{"formula": "copper silver selenide", "sg": "C2/m", "observed": "AgCuSe (Pmmn): volume = 17.57 Å³/atom (diffraction)", "xc": "DFT-r2SCAN", "volume per atom [Å^3/atom]": 19.7}
{"formula": "HfH₂TeO₆", "sg": "Cm", "xc": "r2SCAN+D4", "ΔHf [eV/atom]": -1.79}
{"formula": "BaTiN₂ (100) surface", "sg": "P2₁/c", "xc": "DFT-r2SCAN", "remark": "on (100), with the saddle 0.02 eV below the gas", "kinetic barrier to dissociative adsorption of H₂ gas with the r2SCAN meta-GGA [eV]": 0}
{"formula": "KSr2Ni5Ge5", "sg": "P4/mmm", "xc": "r2SCAN+rVV10", "ΔHf [eV/atom]": -0.44}
{"formula": "Li2GaAlSi4As8", "sg": "P-4", "xc": "DFT-r2SCAN", "volume per atom [Å^3/atom]": 21.6}
{"formula": "La₄O₄TeSe (01-11) surface", "sg": "P-3m1", "xc": "DFT-r2SCAN", "surface energy per unit area [J/m²]": 0.64}
{"formula": "Gd₇Cu₁₆WO₃₂", "sg": "C2", "xc": "r2SCAN+U", "mass per unit volume [g cm⁻³]": 7.61, "energy above the convex hull of competing phases [meV/atom]": 45}
{"formula": "ZrSi₂N₄", "sg": "P-3m1", "xc": "DFT-HSE06", "theoretical direct gap Eg^dir [eV]": 2.33}